Calculations on PoS2 (Fm-3m) with r²SCAN yield a volume of 24.5 Å³ per atom.
With r²SCAN, we obtain for MgLaIr2Ge2 (P-3m1) a volume of 19.0 Å³ per atom.
Calculations on Ag3AuSn (Cm) with PET-OMat-S (machine-learned potential) yield a volume of 19.1 Å³ per atom.
Calculations on CaMgSb (I4/mmm) with PET-OMat-S (machine-learned potential) yield a volume of 27.0 Å³ per atom.
With PET-MAD-S 1.6 (machine-learned potential), we obtain for Al2B6P2Sb5As (Cm) a volume of 18.2 Å³ per atom.
Calculations on HfTe4 (P4/mcc) with r2SCAN+rVV10 yield a volume of 31.3 Å³ per atom.
Calculations on B4AlSb2PAs2 (Imm2) with PBEsol yield a volume of 16.5 Å³ per atom.
In the lab, SrGa2O4 (P21/c) shows a volume of 14.42 Å³/atom (diffraction). Calculations on SrGa2O4 (Fd-3m) with HSE06 yield a volume of 12.5 Å³ per atom.